Relaxed structures from a DFT study of Fe on Si's site in Si2CN4 (Aea2)

They can include metastable forms and reference structures, such as a clean host or a free molecule. Learned potentials proposed many of the starting structures, and made any amorphous part.

A periodic cell (C12FeN48Si23, charge -2, atomic moments summing to 3.7 μB), relaxed in r2SCAN with forces of up to 0.13 eV/Å left:
84
Lattice="10.9346 0 0 5.4673 -6.963 -7.2743 5.4673 6.963 -7.2743" pbc="T T T"
C 16.401 0.045 -14.347
C 10.678 -0.145 -14.151
N 19.358 -1.19 -11.907
C 19.142 -0.004 -11.91
N 13.866 -1.131 -11.849
C 13.65 0.059 -11.837
N 18.902 1.174 -11.839
N 13.439 1.242 -11.749
Si 7.71 -4.21 -9.756
Si 13.176 -4.114 -9.705
Si 15.953 -2.935 -9.685
Si 10.414 -2.811 -9.72
Si 16.932 2.738 -9.713
Si 11.464 2.865 -9.724
Si 8.691 4.109 -9.667
Si 14.241 4.155 -9.691
N 10.737 -1.159 -9.514
C 16.46 -0.1 -9.469
C 10.931 0.03 -9.516
N 16.544 1.109 -9.497
N 11.12 1.222 -9.462
N 16.374 -1.297 -9.386
N 17.107 -4.017 -9.155
N 11.661 -3.737 -8.959
N 8.914 -3.211 -8.981
N 12.973 3.233 -8.963
N 15.731 3.705 -8.951
N 14.401 -3.19 -8.948
N 7.512 3.081 -8.941
N 10.228 3.789 -8.941
Si 11.498 -4.092 -7.28
Si 8.744 -2.86 -7.293
Si 14.19 -2.722 -7.283
N 13.447 -1.168 -7.306
Si 7.702 2.778 -7.256
Si 13.136 2.855 -7.293
Si 15.931 4.091 -7.281
Si 10.396 4.177 -7.281
Fe 5.822 -4.285 -7.215
C 13.486 0.03 -7.183
N 8.416 -1.192 -7.116
C 8.3 -0.001 -7.058
N 10.772 5.812 -7.055
N 11.096 -5.725 -7.036
N 13.503 1.23 -7.022
N 5.536 5.628 -6.975
N 8.21 1.202 -6.941
N 15.895 -5.949 -6.729
N 14.384 3.789 -6.563
N 7.617 -3.795 -6.51
N 13.01 -3.772 -6.528
N 10.302 -3.112 -6.538
N 15.637 -2.775 -6.458
N 6.165 3.043 -6.533
N 11.628 3.227 -6.538
N 8.875 3.837 -6.535
Si 7.654 -4.083 -4.877
Si 13.144 -4.147 -4.859
Si 11.491 2.851 -4.857
Si 14.246 4.14 -4.892
Si 8.757 4.206 -4.852
Si 10.418 -2.805 -4.848
Si 4.881 -2.71 -4.808
Si 6.044 2.808 -4.842
N 11.094 1.211 -4.666
N 10.821 -1.183 -4.55
C 10.959 0.015 -4.634
N 5.74 1.19 -4.504
C 5.446 0.028 -4.389
N 5.159 -1.128 -4.197
N 13.046 3.155 -4.174
N 11.619 -3.808 -4.107
N 6.142 -3.695 -4.108
N 3.392 -3.201 -4.054
N 8.9 -3.135 -4.091
N 7.549 3.222 -4.107
N 4.817 3.782 -4.124
N 10.271 3.828 -4.134
N 2.817 1.142 -2.352
C 2.784 -0.057 -2.229
C 8.26 0.015 -2.175
N 8.003 1.191 -2.222
N 2.764 -1.258 -2.063
N 8.505 -1.165 -2.084

A periodic cell (C12FeN48Si23, atomic moments summing to 3.7 μB), relaxed in r2SCAN with forces of up to 0.15 eV/Å left:
84
Lattice="10.9346 0 0 5.4673 -6.963 -7.2743 5.4673 6.963 -7.2743" pbc="T T T"
C 21.588 -0.041 -14.396
C 16.435 -0.009 -14.319
N 19.286 -1.182 -11.864
C 13.667 0.029 -11.911
C 19.146 0.016 -11.88
N 13.414 1.207 -11.949
N 13.919 -1.148 -11.82
N 19.005 1.211 -11.83
Si 7.753 -4.194 -9.752
Si 13.163 -4.146 -9.703
Si 15.924 -2.877 -9.704
Si 10.431 -2.794 -9.705
Si 11.459 2.844 -9.699
Si 16.934 2.756 -9.702
Si 8.701 4.128 -9.654
Si 14.214 4.136 -9.698
C 10.95 0.02 -9.465
N 16.555 1.128 -9.459
N 11.105 1.214 -9.451
N 16.345 -1.274 -9.372
N 10.797 -1.175 -9.417
C 16.449 -0.073 -9.448
N 17.148 -3.915 -9.085
N 11.65 -3.766 -8.953
N 8.915 -3.176 -8.975
N 12.975 3.196 -8.952
N 15.717 3.722 -8.954
N 14.41 -3.226 -8.93
N 7.51 3.111 -8.936
N 10.237 3.789 -8.935
Fe 5.89 -4.204 -7.283
Si 11.479 -4.151 -7.281
Si 8.751 -2.804 -7.307
Si 14.178 -2.784 -7.272
Si 7.68 2.811 -7.252
Si 13.146 2.835 -7.278
Si 10.414 4.144 -7.264
Si 15.887 4.112 -7.291
N 15.938 -5.806 -7.069
N 13.663 -1.181 -7.146
C 13.627 0.023 -7.104
N 5.384 5.728 -7.057
N 11.106 -5.775 -7.025
N 8.408 -1.178 -7.047
C 8.235 0.013 -7.018
N 13.58 1.225 -7.016
N 10.836 5.756 -7.004
N 8.071 1.204 -6.924
N 12.983 -3.779 -6.519
N 7.531 -3.746 -6.545
N 10.25 -3.194 -6.535
N 6.164 3.166 -6.52
N 11.625 3.153 -6.528
N 8.889 3.814 -6.524
N 14.365 3.811 -6.543
N 15.664 -2.97 -6.446
Si 7.636 -4.106 -4.863
Si 10.402 -2.842 -4.852
Si 14.225 4.169 -4.868
Si 13.139 -4.137 -4.842
Si 4.893 -2.732 -4.778
Si 11.497 2.797 -4.848
Si 6.024 2.852 -4.842
Si 8.762 4.178 -4.847
N 10.799 -1.22 -4.599
C 10.966 -0.026 -4.618
N 5.654 1.234 -4.563
N 11.136 1.168 -4.578
C 5.444 0.053 -4.499
N 5.231 -1.128 -4.367
N 11.609 -3.823 -4.099
N 6.136 -3.732 -4.097
N 3.382 -3.152 -4.056
N 8.883 -3.185 -4.099
N 7.534 3.23 -4.093
N 13.039 3.153 -4.149
N 4.81 3.83 -4.111
N 10.273 3.778 -4.114
C 2.786 -0.034 -2.174
C 8.228 -0.009 -2.212
N 2.779 1.17 -2.248
N 8.012 1.174 -2.241
N 8.444 -1.193 -2.129
N 2.8 -1.234 -2.039

A periodic cell (C12FeN48Si23, charge +2, atomic moments summing to 1.8 μB), relaxed in r2SCAN with forces of up to 0.18 eV/Å left:
84
Lattice="10.9346 0 0 5.4673 -6.963 -7.2743 5.4673 6.963 -7.2743" pbc="T T T"
C 10.904 -0.046 -14.334
C 16.425 -0.021 -14.297
N 13.504 1.184 -11.999
N 13.816 -1.201 -11.858
N 19.269 -1.183 -11.851
C 13.663 -0.012 -11.95
C 19.141 0.016 -11.887
N 19.023 1.215 -11.868
Si 7.73 -4.169 -9.719
Si 13.133 -4.172 -9.714
Si 10.435 -2.81 -9.715
Si 15.828 -2.767 -9.722
Si 11.462 2.805 -9.684
Si 16.947 2.819 -9.713
Si 8.739 4.145 -9.693
Si 14.193 4.141 -9.7
N 10.801 -1.204 -9.398
N 16.223 -1.186 -9.373
C 10.948 -0.008 -9.442
C 16.413 0.006 -9.439
N 11.099 1.186 -9.419
N 16.59 1.192 -9.431
N 11.624 -3.807 -8.958
N 17.124 -3.717 -8.967
N 8.91 -3.18 -8.969
N 14.35 -3.189 -8.959
N 7.518 3.18 -8.958
N 12.98 3.172 -8.951
N 10.252 3.788 -8.951
N 15.712 3.762 -8.96
Si 11.469 -4.18 -7.286
Fe 5.968 -4.146 -7.276
Si 8.777 -2.766 -7.318
Si 14.145 -2.792 -7.308
Si 7.672 2.824 -7.284
Si 13.121 2.823 -7.274
Si 10.408 4.138 -7.271
Si 15.846 4.066 -7.289
N 5.582 -5.795 -6.992
N 11.112 -5.789 -6.988
N 8.353 -1.187 -7.016
N 13.845 -1.182 -7.002
C 8.187 0.01 -7.039
C 13.694 0.018 -7.031
N 8.019 1.197 -7.008
N 13.54 1.207 -7.003
N 10.803 5.749 -6.993
N 16.203 5.738 -7.037
N 12.983 -3.779 -6.533
N 7.521 -3.732 -6.534
N 10.243 -3.2 -6.537
N 15.705 -3.098 -6.517
N 11.612 3.149 -6.519
N 6.155 3.177 -6.528
N 8.885 3.786 -6.533
N 14.344 3.786 -6.523
Si 13.144 -4.135 -4.852
Si 10.402 -2.824 -4.856
Si 8.728 4.136 -4.861
Si 7.667 -4.156 -4.825
Si 4.953 -2.79 -4.791
Si 5.998 2.83 -4.849
Si 11.46 2.801 -4.843
Si 14.195 4.167 -4.847
N 5.386 -1.191 -4.595
N 10.762 -1.199 -4.616
C 5.487 0.013 -4.624
C 10.921 -0.004 -4.607
N 5.593 1.209 -4.598
N 11.079 1.19 -4.532
N 6.149 -3.808 -4.099
N 11.624 -3.788 -4.111
N 8.884 -3.19 -4.103
N 3.422 -3.149 -4.105
N 7.516 3.167 -4.109
N 12.989 3.165 -4.1
N 4.785 3.81 -4.115
N 10.25 3.798 -4.103
C 2.709 -0.009 -2.158
C 8.221 -0.01 -2.184
N 8.061 1.184 -2.159
N 2.898 -1.194 -2.136
N 8.394 -1.201 -2.138
N 2.506 1.181 -2.104

A periodic cell (C12FeN48Si23, charge -4, atomic moments summing to 2.3 μB), relaxed in r2SCAN with forces of up to 0.22 eV/Å left:
84
Lattice="10.9346 0 0 5.4673 -6.963 -7.2743 5.4673 6.963 -7.2743" pbc="T T T"
C 11.17 -0.109 -14.391
C 16.369 0.015 -14.305
C 13.528 0.088 -11.962
N 13.501 1.292 -11.952
N 13.55 -1.122 -11.903
C 19.158 -0.019 -11.855
N 19.415 -1.191 -11.831
N 18.892 1.159 -11.81
N 15.643 -2.93 -11.418
N 16.755 -4.424 -9.816
Si 13.14 -4.134 -9.692
Si 10.43 -2.859 -9.704
Si 11.468 2.819 -9.673
Si 16.91 2.792 -9.656
Si 7.602 -4.225 -9.594
Si 15.886 -2.929 -9.63
Si 8.729 4.123 -9.65
Si 14.189 4.126 -9.642
N 10.935 -1.236 -9.526
N 16.242 -1.211 -9.477
C 11.017 -0.035 -9.515
N 11.108 1.17 -9.454
C 16.393 -0.024 -9.443
N 16.539 1.185 -9.338
N 8.942 -3.156 -8.958
N 11.62 -3.84 -8.928
N 14.278 -3.136 -8.939
N 7.501 3.147 -8.927
N 12.961 3.171 -8.879
N 10.236 3.73 -8.881
N 15.71 3.786 -8.915
Fe 6.123 -3.991 -7.854
N 6.1 -5.974 -7.323
Si 8.764 -2.759 -7.304
Si 11.454 -4.132 -7.238
Si 14.197 -2.823 -7.245
N 8.684 -1.045 -7.206
Si 13.062 2.832 -7.166
Si 7.661 2.851 -7.245
Si 10.403 4.121 -7.192
Si 15.87 4.161 -7.227
N 13.607 -1.213 -7.052
C 8.381 0.105 -7.08
N 10.768 5.784 -7.07
C 13.53 -0.012 -7.028
N 13.438 1.191 -6.956
N 11.04 -5.75 -6.94
N 8.12 1.272 -6.901
N 5.274 5.713 -6.826
N 12.973 -3.827 -6.493
N 7.534 -3.476 -6.47
N 10.29 -3.122 -6.492
N 15.655 -3.092 -6.497
N 6.131 3.104 -6.518
N 14.351 3.757 -6.503
N 8.827 3.887 -6.522
N 11.597 3.223 -6.378
Si 7.63 -4.018 -4.913
Si 4.898 -2.844 -4.871
Si 13.12 -4.163 -4.817
Si 10.399 -2.798 -4.803
N 10.933 1.205 -4.807
Si 6.022 2.784 -4.84
Si 14.237 4.113 -4.829
Si 8.67 4.26 -4.841
C 10.86 0.019 -4.643
N 10.784 -1.186 -4.469
C 5.449 -0.027 -4.524
N 5.719 1.15 -4.545
Si 11.418 2.856 -4.496
N 5.185 -1.198 -4.434
N 11.603 -3.805 -4.063
N 6.143 -3.746 -4.057
N 7.522 3.182 -4.097
N 13.066 3.191 -4.069
N 4.826 3.754 -4.102
N 3.406 -3.234 -4.041
N 8.886 -3.158 -4.042
N 2.918 1.161 -2.384
C 2.878 -0.03 -2.242
C 8.199 -0.009 -2.158
N 8.04 1.184 -2.186
N 2.867 -1.239 -2.072
N 8.329 -1.207 -2.077

A periodic cell (C12FeN48Si23, charge -4, atomic moments summing to 3.6 μB), relaxed in r2SCAN with forces of up to 0.31 eV/Å left:
84
Lattice="10.9346 0 0 5.4673 -6.963 -7.2743 5.4673 6.963 -7.2743" pbc="T T T"
C 10.833 -0.034 -14.393
C 16.416 0.023 -14.291
N 13.586 -1.161 -11.936
N 19.37 -1.165 -11.881
C 13.524 0.043 -11.896
C 19.218 0.028 -11.888
N 13.441 1.243 -11.794
N 19.072 1.226 -11.828
N 15.696 -2.954 -11.452
Si 13.154 -4.158 -9.686
Si 15.981 -3.057 -9.658
Si 10.397 -2.821 -9.678
Si 16.963 2.72 -9.672
Si 11.469 2.862 -9.676
Si 7.468 -4.162 -9.615
Si 14.244 4.11 -9.647
Si 8.732 4.181 -9.631
N 16.11 -1.258 -9.469
N 10.852 -1.181 -9.475
C 16.401 -0.098 -9.457
C 10.974 0.017 -9.478
N 16.693 1.093 -9.383
N 11.097 1.22 -9.429
N 11.638 -3.78 -8.932
N 14.37 -3.259 -8.922
N 8.9 -3.135 -8.942
N 7.531 3.155 -8.928
N 12.974 3.205 -8.901
N 15.746 3.695 -8.922
N 10.254 3.796 -8.888
Fe 6.01 -4.027 -7.615
Si 8.775 -2.828 -7.27
Si 14.214 -2.761 -7.279
Si 7.679 2.821 -7.25
Si 15.909 4.149 -7.258
N 16.269 -5.812 -7.22
Si 11.515 -4.115 -7.245
N 13.521 -1.178 -7.248
Si 13.109 2.859 -7.195
Si 10.427 4.128 -7.19
C 13.541 0.023 -7.141
N 11.171 -5.753 -6.953
N 8.572 -1.142 -7.003
C 8.313 0.029 -7.017
N 8.071 1.211 -6.963
N 13.553 1.225 -7
N 10.731 5.804 -7.026
N 5.444 5.704 -6.94
N 13.021 -3.765 -6.484
N 7.6 -3.706 -6.48
N 10.314 -3.157 -6.496
N 15.676 -2.86 -6.476
N 6.155 3.121 -6.517
N 8.86 3.829 -6.523
N 14.386 3.804 -6.516
N 11.643 3.229 -6.417
N 10.965 1.116 -5.08
Si 7.643 -4.076 -4.866
Si 13.172 -4.12 -4.814
Si 10.428 -2.829 -4.808
Si 4.914 -2.735 -4.829
C 10.899 -0.047 -4.789
Si 6.029 2.838 -4.835
Si 14.242 4.139 -4.834
Si 8.714 4.218 -4.844
N 5.624 1.221 -4.563
Si 11.419 2.756 -4.554
N 10.848 -1.229 -4.474
C 5.451 0.036 -4.45
N 5.278 -1.145 -4.272
N 11.628 -3.848 -4.077
N 6.141 -3.715 -4.072
N 7.541 3.171 -4.088
N 13.075 3.185 -4.098
N 4.844 3.83 -4.095
N 8.907 -3.185 -4.048
N 3.414 -3.137 -4.034
N 11.263 2.339 -2.748
C 8.218 -0.035 -2.171
N 7.903 1.124 -2.24
N 2.826 1.231 -2.161
N 8.494 -1.206 -2.057
C 2.823 0.031 -2.127
N 2.848 -1.188 -2.039

A periodic cell (C12FeN48Si23, charge -3, atomic moments summing to 2.9 μB), relaxed in r2SCAN with forces of up to 0.30 eV/Å left:
84
Lattice="10.9346 0 0 5.4673 -6.963 -7.2743 5.4673 6.963 -7.2743" pbc="T T T"
C 16.43 0.027 -14.339
C 21.6 -0.098 -14.243
N 19.33 -1.202 -11.902
C 19.163 -0.007 -11.913
C 13.626 0.062 -11.869
N 13.927 -1.112 -11.825
N 13.336 1.229 -11.841
N 18.964 1.18 -11.84
Si 7.742 -4.251 -9.775
Si 13.175 -4.111 -9.698
Si 10.407 -2.815 -9.715
Si 16.927 2.708 -9.691
Si 11.458 2.873 -9.727
Si 14.233 4.135 -9.69
Si 15.989 -2.99 -9.628
Si 8.684 4.107 -9.641
N 10.751 -1.163 -9.528
C 16.494 -0.136 -9.451
C 10.937 0.028 -9.529
N 11.118 1.222 -9.478
N 16.45 -1.337 -9.414
N 16.539 1.083 -9.433
N 17.123 -4.14 -9.248
N 11.654 -3.743 -8.952
N 8.907 -3.213 -8.98
N 15.734 3.709 -8.953
N 14.394 -3.183 -8.947
N 7.51 3.068 -8.925
N 12.962 3.224 -8.949
N 10.221 3.769 -8.918
N 13.368 -1.173 -7.387
Fe 5.676 -4.111 -7.312
Si 11.513 -4.098 -7.269
Si 8.726 -2.866 -7.291
Si 14.201 -2.701 -7.276
Si 13.138 2.843 -7.276
Si 15.936 4.135 -7.28
Si 10.399 4.159 -7.258
N 8.522 -1.164 -7.171
C 13.444 0.017 -7.22
Si 7.692 2.784 -7.235
C 8.334 0.013 -7.063
N 15.901 -5.895 -6.966
N 11.142 -5.744 -7.034
N 13.504 1.213 -7.017
N 10.793 5.795 -7.042
N 8.185 1.207 -6.897
N 5.533 5.655 -6.907
N 14.384 3.798 -6.574
N 13.021 -3.759 -6.51
N 7.548 -3.729 -6.524
N 10.285 -3.16 -6.531
N 6.152 3.059 -6.533
N 11.627 3.208 -6.516
N 8.871 3.845 -6.519
N 15.61 -2.565 -6.409
Si 7.595 -4.067 -4.914
Si 14.251 4.133 -4.901
Si 13.148 -4.144 -4.843
Si 10.402 -2.844 -4.841
Si 4.862 -2.634 -4.775
Si 6.047 2.82 -4.845
Si 11.497 2.828 -4.821
Si 8.773 4.211 -4.828
N 11.114 1.171 -4.685
C 10.96 -0.021 -4.637
N 10.803 -1.219 -4.54
N 5.758 1.197 -4.511
C 5.445 0.052 -4.308
N 13.08 3.117 -4.195
N 11.608 -3.845 -4.094
N 6.117 -3.651 -4.101
N 8.89 -3.196 -4.082
N 7.542 3.24 -4.096
N 4.819 3.783 -4.119
N 10.273 3.807 -4.11
N 3.379 -3.184 -4.031
N 5.149 -1.091 -4.045
N 2.937 1.122 -2.376
C 2.838 -0.068 -2.215
C 8.251 0.009 -2.197
N 7.999 1.187 -2.243
N 8.482 -1.175 -2.117
N 2.756 -1.263 -2.012

A periodic cell (C12FeN48Si23, charge -1, atomic moments summing to 4.6 μB), relaxed in r2SCAN with forces of up to 0.17 eV/Å left:
84
Lattice="10.9346 0 0 5.4673 -6.963 -7.2743 5.4673 6.963 -7.2743" pbc="T T T"
C 16.389 0.028 -14.337
C 10.818 -0.135 -14.141
N 13.842 -1.154 -11.891
N 19.36 -1.181 -11.896
C 19.144 0.004 -11.906
C 13.656 0.037 -11.834
N 18.916 1.185 -11.848
N 13.471 1.222 -11.708
Si 7.695 -4.174 -9.754
Si 13.166 -4.122 -9.709
Si 15.913 -2.87 -9.723
Si 10.411 -2.807 -9.714
Si 16.934 2.771 -9.721
Si 11.462 2.852 -9.72
Si 8.7 4.126 -9.681
Si 14.229 4.156 -9.696
N 10.749 -1.166 -9.477
C 16.441 -0.054 -9.484
C 10.924 0.027 -9.493
N 16.556 1.147 -9.48
N 16.329 -1.251 -9.427
N 11.095 1.221 -9.449
N 17.093 -3.913 -9.112
N 11.65 -3.753 -8.962
N 8.903 -3.196 -8.972
N 14.387 -3.174 -8.956
N 7.51 3.112 -8.951
N 12.976 3.217 -8.965
N 15.723 3.722 -8.954
N 10.235 3.799 -8.955
Si 11.485 -4.114 -7.284
Si 8.744 -2.863 -7.282
Si 14.177 -2.744 -7.286
Si 7.691 2.767 -7.275
Si 13.136 2.85 -7.292
Si 15.919 4.076 -7.284
Si 10.392 4.167 -7.286
Fe 5.895 -4.24 -7.246
N 13.531 -1.171 -7.203
C 13.541 0.031 -7.131
N 11.077 -5.739 -7.039
N 8.335 -1.231 -7.041
C 8.245 -0.032 -7.048
N 8.167 1.173 -6.995
N 13.532 1.234 -7.012
N 5.516 5.629 -7.015
N 10.765 5.796 -7.029
N 5.235 -5.916 -6.673
N 14.376 3.798 -6.563
N 7.629 -3.856 -6.501
N 13.002 -3.787 -6.539
N 10.294 -3.121 -6.542
N 15.65 -2.896 -6.481
N 6.159 3.046 -6.535
N 11.623 3.211 -6.545
N 8.874 3.801 -6.546
Si 13.138 -4.144 -4.863
Si 10.412 -2.797 -4.855
Si 11.488 2.848 -4.866
Si 8.741 4.183 -4.872
Si 14.241 4.153 -4.89
Si 7.673 -4.119 -4.844
Si 4.894 -2.745 -4.818
Si 6.029 2.805 -4.842
N 10.794 -1.174 -4.566
C 10.952 0.021 -4.629
N 11.109 1.215 -4.635
N 5.707 1.197 -4.484
C 5.45 0.022 -4.443
N 5.194 -1.149 -4.318
N 13.032 3.179 -4.163
N 11.619 -3.787 -4.113
N 6.146 -3.726 -4.113
N 3.397 -3.195 -4.071
N 8.899 -3.144 -4.095
N 7.538 3.21 -4.109
N 4.811 3.791 -4.12
N 10.258 3.821 -4.145
N 2.718 1.173 -2.285
C 2.752 -0.03 -2.221
C 8.247 0.016 -2.179
N 8.047 1.204 -2.19
N 2.795 -1.232 -2.106
N 8.445 -1.172 -2.112

A periodic cell (C12FeN48Si23, charge +1, atomic moments summing to 0.9 μB), relaxed in r2SCAN with forces of up to 0.24 eV/Å left:
84
Lattice="10.9346 0 0 5.4673 -6.963 -7.2743 5.4673 6.963 -7.2743" pbc="T T T"
C 10.832 -0.029 -14.357
C 16.443 -0.014 -14.308
N 13.421 1.16 -11.965
C 13.675 -0.018 -11.915
C 19.147 0.014 -11.883
N 19.033 1.214 -11.873
N 13.921 -1.192 -11.817
N 19.267 -1.185 -11.834
Si 7.739 -4.166 -9.706
Si 13.154 -4.158 -9.709
Si 10.439 -2.799 -9.703
Si 15.868 -2.819 -9.712
Si 11.469 2.825 -9.691
Si 16.946 2.791 -9.709
Si 8.727 4.138 -9.677
Si 14.209 4.132 -9.705
C 16.427 -0.028 -9.457
N 16.561 1.167 -9.454
N 10.808 -1.187 -9.402
N 16.284 -1.226 -9.394
C 10.957 0.009 -9.448
N 11.108 1.203 -9.428
N 11.642 -3.792 -8.961
N 17.133 -3.778 -8.974
N 8.915 -3.161 -8.968
N 7.523 3.139 -8.951
N 15.724 3.756 -8.959
N 14.377 -3.197 -8.945
N 12.984 3.186 -8.95
N 10.253 3.795 -8.95
Fe 5.936 -4.161 -7.253
Si 11.476 -4.161 -7.289
Si 8.758 -2.787 -7.307
Si 14.157 -2.775 -7.299
Si 7.689 2.817 -7.269
Si 13.145 2.839 -7.274
Si 10.42 4.141 -7.27
Si 15.869 4.085 -7.288
N 5.317 -5.77 -7.073
N 13.738 -1.17 -7.078
C 13.666 0.034 -7.067
N 11.132 -5.782 -7.006
N 8.361 -1.192 -6.999
C 8.21 0.005 -7.017
N 8.06 1.198 -6.971
N 13.587 1.233 -7.003
N 5.325 5.739 -7.035
N 10.823 5.754 -6.998
N 7.527 -3.771 -6.539
N 12.988 -3.777 -6.528
N 10.243 -3.204 -6.532
N 15.707 -3.018 -6.514
N 6.168 3.173 -6.529
N 11.627 3.151 -6.524
N 8.899 3.8 -6.527
N 14.358 3.819 -6.524
Si 13.159 -4.133 -4.852
Si 10.408 -2.847 -4.853
Si 7.658 -4.162 -4.839
Si 4.944 -2.765 -4.796
Si 6.008 2.848 -4.849
Si 11.488 2.785 -4.848
Si 8.755 4.135 -4.847
Si 14.204 4.166 -4.841
N 10.755 -1.217 -4.613
C 5.467 0.038 -4.574
C 10.956 -0.029 -4.612
N 5.606 1.231 -4.581
N 5.325 -1.159 -4.501
N 11.157 1.159 -4.548
N 6.148 -3.781 -4.102
N 11.635 -3.806 -4.108
N 8.894 -3.215 -4.103
N 3.421 -3.143 -4.089
N 7.523 3.186 -4.103
N 13.007 3.156 -4.1
N 4.8 3.831 -4.108
N 10.268 3.755 -4.102
N 8.428 -1.199 -2.164
C 2.735 -0.017 -2.154
C 8.228 -0.011 -2.214
N 8.035 1.177 -2.202
N 2.845 -1.214 -2.1
N 2.615 1.184 -2.134

A periodic cell (C12FeN48Si23, charge +1, atomic moments summing to 2.8 μB), relaxed in r2SCAN with forces of up to 0.15 eV/Å left:
84
Lattice="10.9346 0 0 5.4673 -6.963 -7.2743 5.4673 6.963 -7.2743" pbc="T T T"
C 16.432 -0.019 -14.313
C 10.745 -0.019 -14.207
N 13.43 1.172 -11.969
N 19.262 -1.187 -11.857
C 13.668 -0.009 -11.924
C 19.129 0.013 -11.877
N 13.898 -1.187 -11.831
N 18.993 1.208 -11.833
Si 7.734 -4.164 -9.729
Si 13.153 -4.158 -9.718
Si 10.442 -2.799 -9.715
Si 15.879 -2.804 -9.716
Si 11.466 2.826 -9.7
Si 16.942 2.807 -9.71
Si 8.729 4.14 -9.686
Si 14.208 4.138 -9.71
C 10.959 0.007 -9.461
C 16.406 -0.005 -9.454
N 11.098 1.202 -9.453
N 10.819 -1.19 -9.403
N 16.258 -1.202 -9.397
N 16.541 1.189 -9.441
N 11.642 -3.791 -8.965
N 17.134 -3.781 -9.013
N 8.919 -3.168 -8.98
N 14.377 -3.196 -8.959
N 7.522 3.15 -8.954
N 12.986 3.177 -8.96
N 10.253 3.794 -8.95
N 15.723 3.775 -8.96
Fe 5.937 -4.21 -7.266
Si 11.483 -4.169 -7.293
Si 8.771 -2.792 -7.317
Si 14.169 -2.797 -7.302
Si 7.68 2.812 -7.277
Si 13.141 2.824 -7.283
Si 10.419 4.137 -7.271
Si 15.873 4.109 -7.289
C 13.666 0.013 -7.059
N 11.106 -5.785 -7.03
N 8.358 -1.2 -7.012
N 13.751 -1.191 -7.05
C 8.195 -0.003 -7.028
N 8.03 1.186 -6.982
N 13.569 1.211 -7.014
N 5.335 5.749 -7.044
N 10.824 5.748 -6.986
N 5.185 -5.773 -6.774
N 7.549 -3.786 -6.564
N 12.996 -3.795 -6.535
N 10.254 -3.201 -6.543
N 15.707 -3.011 -6.514
N 11.626 3.145 -6.528
N 6.166 3.181 -6.529
N 8.896 3.785 -6.533
N 14.358 3.8 -6.54
Si 7.658 -4.151 -4.855
Si 13.147 -4.139 -4.852
Si 10.404 -2.84 -4.862
Si 8.761 4.145 -4.858
Si 14.215 4.17 -4.861
Si 4.935 -2.77 -4.807
Si 6.014 2.844 -4.85
Si 11.493 2.789 -4.847
N 10.752 -1.21 -4.627
C 5.456 0.037 -4.579
C 10.941 -0.02 -4.619
N 5.609 1.229 -4.583
N 5.297 -1.158 -4.513
N 11.127 1.17 -4.549
N 6.156 -3.764 -4.108
N 11.627 -3.793 -4.109
N 3.417 -3.159 -4.093
N 8.891 -3.212 -4.108
N 13.028 3.15 -4.128
N 7.534 3.191 -4.113
N 4.807 3.834 -4.12
N 10.276 3.776 -4.109
N 8.381 -1.202 -2.173
C 2.739 -0.013 -2.158
C 8.217 -0.009 -2.214
N 8.056 1.185 -2.193
N 2.862 -1.208 -2.11
N 2.606 1.187 -2.132
